Relaxed structures from a DFT study of interstitial As in MgAl2O4 (Fd-3m)

They can include metastable forms and reference structures, such as a clean host or a free molecule. Learned potentials proposed many of the starting structures, and made any amorphous part.

A periodic cell (Al24AsMg12O48, charge +1), relaxed in r2SCAN with forces of up to 0.41 eV/Å left:
85
Lattice="-8.0847 -4.0424 4.0424 -4.0424 4.0424 8.0847 -4.0424 8.0847 -4.0424" pbc="T T T"
Al -4.047 6.061 -2.067
O -5.963 6.156 -1.953
O -4.128 6.152 -0.168
O -5.861 7.942 -0.172
Al -2.028 1.968 -0.121
O -9.97 3.944 -0.084
Al -6.04 6.051 -0.058
O -3.952 1.923 0.011
Al -8.063 4.036 0.019
O -7.957 5.923 0.135
O -6.142 4.162 0.151
Mg -11.143 5.083 0.96
Mg -7.044 1.041 1.067
O -2.06 1.867 1.703
Mg -6.26 8.386 1.684
O -3.93 0.145 1.834
Al -2.006 -0.009 1.935
O -10.218 1.883 1.864
Al -3.941 2.095 1.861
O -6.174 6.103 1.917
Al -6.021 4.056 2.042
O -7.922 4.153 1.967
Al -8.124 6.039 2.019
O -8.221 -0.111 2.096
O -12.212 3.912 2.064
O -4.149 3.999 2.098
O -10.019 6.16 2.14
O -5.873 2.129 2.223
O -8.23 8.047 2.155
Mg -5.017 -1.032 3.033
Mg -9.158 3.04 2.991
Mg -4.92 6.965 3.173
O -3.328 2.359 3.697
O -8.244 -1.951 3.868
O -10.054 -0.14 3.858
O -8.219 6.195 3.906
O -10.053 7.957 3.939
Al -8.201 -0.059 4.042
O -5.89 3.918 3.971
Al -12.1 4.034 3.958
Al -3.914 4.073 4.048
Al -10.14 6.053 4.044
O -6.187 8.201 4.006
Al -6.314 2.103 4.138
O -12.03 5.944 4.144
Al -8.147 8.107 4.054
O -7.988 9.993 4.127
O -6.36 -0.06 4.212
O -8.109 1.889 4.153
O -10.244 4.142 4.156
As -4.294 1.012 4.365
Mg -11.093 1.02 4.998
Mg -7.117 5.044 5.031
Mg -11.172 9.113 5.02
O -3.899 4.108 5.944
O -12.151 4.156 5.947
O -10.243 5.938 5.948
O -7.976 8.183 5.901
O -8.167 0.056 5.981
O -6.401 1.864 6.047
Al -6.068 8.073 6.012
Al -6.304 -0.052 6.126
Al -8.236 1.985 6.111
O -8.26 3.926 6.13
Al -10.151 4.046 6.069
Al -12.11 6.109 6.068
O -5.955 6.168 6.077
Al -14.12 8.102 6.079
O -10.091 2.16 6.199
O -14.005 6.191 6.194
O -12.2 7.989 6.21
Mg -5.078 2.967 6.996
Mg -9.125 7.103 7.029
Mg -9.311 -1.134 7.151
O -8.243 2.182 7.994
O -10.039 3.964 7.97
Al -8.1 4.054 8.025
O -12.208 6.186 8.002
O -6.204 4.109 8.085
Al -14.144 6.103 8.083
Al -10.085 2.068 8.154
O -10.083 0.242 8.258
O -11.953 1.873 8.262
O -10.217 1.936 10.06
Al -12.107 2.002 10.119

A periodic cell (Al24AsMg12O48, charge +3), relaxed in r2SCAN with forces of up to 0.13 eV/Å left:
85
Lattice="-8.0847 -4.0424 4.0424 -4.0424 4.0424 8.0847 -4.0424 8.0847 -4.0424" pbc="T T T"
Al -4.007 6.014 -1.975
Al -6.058 8.072 -1.998
O -5.908 6.192 -1.884
O -4.09 6.239 -0.127
O -5.873 8.014 -0.135
Al -2.026 2.029 0.008
Al -6.017 6.083 0.007
O -3.892 1.852 0.089
O -10.203 3.871 0.055
Al -7.955 4.046 0.066
O -6.1 4.178 0.135
O -7.962 5.945 0.1
Mg -7.048 0.971 1.039
Mg -7.032 9.135 0.997
Mg -10.967 5.287 1.178
O -12.22 3.929 1.839
O -3.884 0.081 1.868
O -10.201 1.871 1.943
O -2.111 1.869 1.878
O -7.942 4.195 1.939
O -6.147 5.981 1.912
Al -4.027 2.014 1.998
Al -6.046 4.058 2.018
Al -8.038 6.15 2.002
O -8.222 -0.151 2.133
O -5.938 2.136 2.128
O -4.168 3.934 2.093
O -8.153 8.051 2.095
O -9.904 6.302 2.18
Mg -5.013 -1.002 3.011
Mg -9.08 3.033 3.009
Mg -5.033 7.102 3.022
O -8.177 -2.085 3.915
O -9.98 -0.169 3.928
O -4.133 2.144 3.905
Al -4.042 4.035 3.945
O -8.218 6.309 3.87
O -9.986 8.054 3.923
Al -8.195 11.793 3.914
Al -8.072 -0.005 4.018
Al -6.067 1.948 3.987
O -5.959 3.932 4.033
Al -10.086 6.156 4.047
Al -8.095 8.164 3.996
O -6.173 0.067 4.112
O -7.984 1.878 4.107
Al -12.08 4.067 4.119
O -10.18 4.206 4.104
O -7.945 10.05 4.141
O -11.987 5.967 4.152
O -6.165 8.171 4.178
Mg -7.193 5.245 4.879
Mg -11.093 1.008 5.031
Mg -11.053 9.177 5.026
O -7.969 0.051 5.905
O -6.212 1.872 5.886
O -10.137 5.95 5.938
O -7.969 8.196 5.947
Al -8.113 1.929 6.018
O -11.938 4.143 5.975
Al -10.046 4.057 6.012
As -14.001 8.066 5.996
Al -6.015 0.063 6.062
O -9.965 2.171 6.107
O -8.042 3.935 6.135
O -4.12 4.128 6.125
Al -12.018 6.017 6.114
Al -6.075 8.059 6.068
Mg -5.998 3.696 6.174
O -13.896 6.009 6.246
O -5.977 6.07 6.169
O -12.046 7.951 6.24
Mg -9.076 -1.045 7.031
Mg -9.065 7.074 7.09
O -8.207 2.129 7.937
O -9.977 3.965 7.908
O -10.253 0.154 7.992
Al -10.128 2.069 8.007
O -12.188 6.217 8.046
Al -8.128 4.017 8.089
O -6.002 4.073 8.119
Al -14.051 5.983 8.148
O -12.05 1.867 8.189
O -10.248 2.084 9.901
Al -12.13 2.047 10.063

A periodic cell (Al24AsMg12O48, charge +4, atomic moments summing to 0.9 μB), relaxed in r2SCAN with forces of up to 0.15 eV/Å left:
85
Lattice="-8.0847 -4.0424 4.0424 -4.0424 4.0424 8.0847 -4.0424 8.0847 -4.0424" pbc="T T T"
Al -3.998 6.019 -1.974
Al -6.059 8.075 -1.993
O -5.9 6.196 -1.886
O -4.081 6.245 -0.13
O -5.865 8.019 -0.134
Al -2.033 2.029 0
O -10.205 3.918 -0.038
Al -6.008 6.088 0.007
O -3.894 1.85 0.085
Al -7.95 4.067 0.069
O -6.104 4.176 0.115
O -7.952 5.952 0.106
Mg -7.064 1.006 1.02
Mg -7.045 9.128 0.983
Mg -10.969 5.316 1.159
O -12.206 3.937 1.822
O -3.885 0.076 1.866
O -10.184 1.893 1.923
O -2.111 1.87 1.874
O -7.945 4.194 1.933
O -6.136 5.971 1.912
Al -4.029 2.008 1.993
Al -6.041 4.058 2.014
Al -8.031 6.153 2.009
O -8.197 -0.168 2.117
O -5.94 2.146 2.12
O -4.145 3.935 2.105
O -8.15 8.053 2.098
O -9.899 6.297 2.187
Mg -5 -1 3.023
Mg -9.081 3.045 3.023
Mg -5.015 7.071 3.036
O -8.189 -2.1 3.9
O -9.975 -0.17 3.903
O -4.142 2.135 3.899
Al -4.049 4.012 3.949
O -8.211 6.314 3.876
O -9.984 8.056 3.931
Al -8.226 11.797 3.94
Al -8.074 -0.003 4.015
Al -6.075 1.94 3.981
O -5.951 3.93 4.043
Al -8.092 8.167 3.994
O -6.181 0.056 4.109
O -7.989 1.875 4.106
Al -12.076 4.069 4.128
O -10.18 4.206 4.132
Al -10.08 6.157 4.052
O -7.931 10.06 4.137
O -11.983 5.97 4.161
O -6.145 8.192 4.152
Mg -7.214 5.224 4.884
Mg -11.088 1.004 5.013
Mg -11.049 9.192 5.019
O -7.979 0.044 5.905
O -6.216 1.868 5.884
O -7.947 8.203 5.938
Al -8.117 1.926 6.018
Al -10.059 4.057 6.032
O -11.964 4.164 5.991
O -10.156 5.969 5.954
As -14.038 8.071 6.026
Al -6.061 8.066 6.05
Al -6.017 0.06 6.067
O -9.981 2.147 6.132
O -8.059 3.925 6.145
O -4.062 4.095 6.127
Al -12.024 6.032 6.094
Mg -5.985 3.691 6.164
O -5.965 6.047 6.151
O -13.942 6.133 6.198
O -12.173 8.011 6.211
Mg -9.07 -1.059 7.037
Mg -9.044 7.081 7.082
O -8.217 2.121 7.942
O -9.989 3.943 7.94
Al -10.112 2.058 8.015
O -12.209 6.245 8.005
O -10.224 0.089 8.143
Al -8.127 4.014 8.09
O -6.009 4.067 8.109
Al -14.06 5.993 8.144
O -12.009 1.84 8.207
O -10.213 1.942 9.959
Al -12.142 2.037 10.069

A periodic cell (Al52AsMg26O104, charge +4, atomic moments summing to 0.9 μB), relaxed in r2SCAN with forces of up to 0.12 eV/Å left:
183
Lattice="12.1271 4.0424 0 4.0424 0 12.1271 0 -12.1271 4.0424" pbc="T T T"
Al 6.069 2.018 0.001
Mg 9.084 1.016 1.02
O 1.929 -2.129 1.895
O 9.981 -2.1 1.901
O 4.147 0.094 1.911
O 12.244 0.115 1.898
Al 2.009 -4.022 1.991
Al 8.046 -1.99 2.009
Al 6.035 0.015 2.008
Al 12.125 2.028 2.022
O 4.065 -4.144 2.111
O 6.142 -2.012 2.125
O 7.962 -0.154 2.147
O 10.206 2.121 2.139
Mg 3.017 -1.004 3.046
Mg 11.153 -0.966 3.044
O 6.172 -8.199 3.937
O 3.929 -5.942 3.91
Al 7.92 -4.387 3.944
O 2.128 -4.142 3.897
O 7.968 -2.077 3.921
O 6.194 -0.149 3.921
O 12.013 2.132 3.927
Al 8.058 -8.1 4.024
Al 2.025 -6.056 4.038
O 11.994 -5.888 3.958
O 9.951 -4.176 4.027
Al 10.109 2.024 4.045
O 1.935 -7.966 4.149
O 8.198 -6.132 4.137
Al 10.145 -6.145 4.109
Al 3.976 -4.059 4.054
O 6.101 -3.999 4.075
Al 12.229 -4.035 4.133
O 4.176 -2.179 4.133
Al 6.036 -1.99 4.059
Al 8.093 0.036 4.052
O 8.191 1.901 4.143
O 4.161 -10.211 4.163
O 9.984 -7.977 4.159
O 12.211 -2.157 4.156
O 1.904 0.119 4.152
O 9.984 0.078 4.163
Mg 5.072 -7.056 5.037
Mg 5.057 1.012 5.032
Mg 13.145 1.035 5.045
Mg 1.009 -11.104 5.079
Mg 9.202 -2.762 5.242
O 8.188 -7.972 5.941
O 1.926 -6.158 5.939
O 7.97 -4.163 5.86
O 4.181 -3.958 5.915
O 5.966 -2.162 5.929
O 8.199 0.071 5.94
O 9.986 1.908 5.946
O 5.961 -10.233 5.962
O 9.993 -6.185 5.972
O 12.239 -3.914 5.976
Al 4.047 -10.095 6.068
Al 2.063 -8.072 6.087
Al 10.106 -8.115 6.084
Al 8.092 -6.126 6.111
Al 6.037 -4.053 6.093
Al 4.033 -2.012 6.066
Al 12.183 -1.976 6.113
Al 10.141 0.051 6.103
O 2.136 -9.975 6.171
O 3.953 -8.177 6.171
O 12.008 -8.193 6.17
O 6.195 -5.939 6.184
O 2.146 -1.907 6.159
O 3.94 -0.108 6.153
O 12.057 -0.076 6.188
O 10.322 -1.822 6.274
Mg 7.068 -9.097 7.071
Mg 3.033 -5.044 7.079
Mg 11.115 -5.049 7.094
Mg 7.039 -0.987 7.087
O 6.232 -4.117 7.945
O 3.938 -9.988 7.969
O 2.144 -8.182 7.976
O 10.204 -8.195 7.978
O 8.007 -5.886 7.958
O 3.941 -1.914 7.954
O 12.055 -1.887 8.018
O 10.241 -0.073 8.011
Al 2.023 -10.1 8.08
Al 4.059 -8.073 8.075
Al 12.122 -8.08 8.085
Al 6.061 -6.062 8.091
Al 10.148 -1.971 8.14
Al 4.029 0.001 8.071
Al 12.155 0.027 8.105
Al 14.152 2.031 8.083
O 5.973 -7.955 8.186
O 12.228 -6.162 8.199
O 4.166 -6.148 8.189
Al 8.094 -4.02 8.182
O 9.978 -3.907 8.188
O 8.204 -2.13 8.163
O 5.922 0.132 8.187
O 14.061 0.124 8.198
O 12.252 1.923 8.203
Mg 9.094 -7.072 9.098
Mg 5.037 -3.037 9.086
Mg 13.154 -3.037 9.096
Mg 9.099 1.048 9.092
O 4.162 -7.956 9.982
O 12.224 -7.966 9.998
O 5.962 -6.157 9.985
O 14.023 -6.16 9.993
O 8.189 -3.901 10.035
O 9.981 -2.123 10.027
O 4.137 0.108 10
O 12.258 0.115 10.01
O 14.046 1.918 9.994
Al 8.073 -10.107 10.098
Al 6.071 -8.082 10.091
Al 14.143 -8.079 10.097
Al 4.049 -6.057 10.095
Al 12.122 -6.072 10.089
Al 10.079 -4.024 10.104
Al 8.049 -1.959 10.069
Al 6.052 0.01 10.085
Al 14.156 0.022 10.095
Al 12.133 2.019 10.112
O 6.164 -9.997 10.195
O 7.972 -8.199 10.198
O 10.193 -5.916 10.231
O 3.935 -4.155 10.227
O 11.973 -4.127 10.223
O 6.143 -1.888 10.172
O 14.253 -1.913 10.222
O 7.951 -0.065 10.178
O 10.222 2.128 10.229
Mg 3.078 -9.128 11.052
Mg 11.128 -9.12 11.107
Mg 7.063 -5.057 11.121
Mg 11.132 -0.991 11.112
Mg 15.148 3.021 11.117
O 7.875 -1.807 11.926
O 7.96 -10.011 11.994
O 6.162 -8.203 12.001
O 14.26 -8.183 12.006
O 3.91 -5.962 12.028
O 11.997 -5.925 12.02
O 6.129 -0.062 11.99
O 14.244 -0.105 12.024
O 12.016 2.129 12.029
Al 6.057 -10.101 12.105
Al 8.074 -8.121 12.104
Al 10.072 -6.154 12.092
Al 12.081 -4.057 12.058
Al 4.041 -4.032 12.124
Al 6.01 -1.978 12.093
Al 14.145 -1.961 12.077
Al 8.047 0.055 12.102
O 9.988 -8.015 12.216
O 8.168 -6.206 12.218
O 10.179 -4.138 12.161
O 14.02 -3.953 12.207
O 5.966 -3.916 12.232
O 4.14 -2.128 12.239
O 9.987 0.082 12.246
O 4.134 -10.194 12.262
O 12.224 -2.189 12.271
Mg 8.922 -2.815 12.984
Mg 13.097 -7.099 13.119
Mg 5.1 -7.042 13.091
O 5.935 -10.195 14.039
O 8.174 -8.02 14.02
O 9.951 -6.238 13.999
Al 8.042 -6.161 14.123
As 14.228 -4.059 14.109
Al 4.089 -10.174 14.156
Al 10.107 -8.106 14.152
O 6.181 -5.931 14.245
O 12.052 -3.97 14.229
O 3.937 -8.158 14.296
O 12.018 -8.199 14.266
O 14.296 -6.004 14.278
Mg 10.145 -4.404 14.262
Mg 7.088 -9.12 15.166
